Crystal & Symmetry & Case & experiment & Theory & Remark & Result \\
\hline
CaLi2Al & P63/mmc & - & - & r²SCAN & - & density of states within about 0.2 eV of the Fermi level 0.495 states/eV per atom \\
Pd2B & Pnnm & at 4 GPa & Pd2B (Pnnm) at ambient pressure: volume = 12.47 Å³/atom (diffraction) & PET-OMAD-S (machine-learned potential) & - & volume 12.2 Å³/atom \\
Ni$_2$AuAl & P4/mmm & - & - & PBEsol & - & bulk modulus 185 GPa \\
Zn2SnO4 & C2/m & - & - & MACE-MPA-0 (machine-learned potential) & - & energy of formation -1.66 eV/atom \\
NaAlSe$_2$ & I-42d & -0.8% [110] uniaxial strain & unstrained NaAlSe2 (C2/c): volume = 24.88 Å³/atom (diffraction) & HSE06 & - & volume 26.4 Å³/atom \\
Tl2SnBr6 & Fm-3m & - & - & SevenNet-l3i5 (machine-learned potential) & without LO-TO splitting & top optical phonon 204 cm-1 \\
Ga$_2$Al$_4$As$_5$P & P3m1 & - & - & LDA & - & calculated smallest direct gap 0.999 eV \\
HoFe3Zn2 & P6/mmm & - & - & PBEsol+SOC & - & calculated band gap 0.00 eV \\